DFT results

AuBSe2 [P3m1], -4.5% biaxial strain in (0001), no Poisson relaxation | rSCAN (remark: doubtful) | mean Fermi velocity 10.63 10⁵ m/s
bismuth antimonide [Fm-3m] | PBE+D3 | mean Fermi velocity 6.783 10⁵ m/s
Co2FeSi [Fm-3m] | WC | mean Fermi velocity 3.380 10⁵ m/s | largest spin moment on one atom 2.938 μB; vs experiment: ordered moment 2.6 μB (L2_1 full Heusler, for Fe, 300 K, XMCD at L2)
anti-CdI2-type tantalum hemicarbide, +1% biaxial strain parallel to (0001) | DFT-PBE (remark: doubtful) | mean Fermi velocity 4.177 10⁵ m/s
hexagonal close-packed iridium | DFT-r2SCAN (remark: doubtful) | mean Fermi velocity 5.389 10⁵ m/s
Cu2SbBr [P3m1] | DFT-PBEsol (remark: doubtful) | mean Fermi velocity 7.604 10⁵ m/s
GdScTe2 [R-3m] | DFT-PBEsol | mean Fermi velocity 3.002 10⁵ m/s | largest spin moment on one atom 6.676 μB
ZnHg3 [Fm-3m] | PBE+D4 (remark: doubtful) | mean Fermi velocity 12.81 10⁵ m/s
hcp tin, at 3 gigapascals | DFT-PBE (remark: doubtful) | mean Fermi velocity 12.84 10⁵ m/s
molybdenum monocarbide [Fm-3m], in the VC lattice | DFT-r2SCAN (remark: doubtful) | mean Fermi velocity 7.261 10⁵ m/s
hcp rhenium [P63/mmc] | DFT-r2SCAN (remark: doubtful) | mean Fermi velocity 5.236 10⁵ m/s
SnAl2Zr [Pmm2], uniaxial strain ∥ [100]: +2% | DFT-PBEsol (remark: doubtful) | mean Fermi velocity 4.802 10⁵ m/s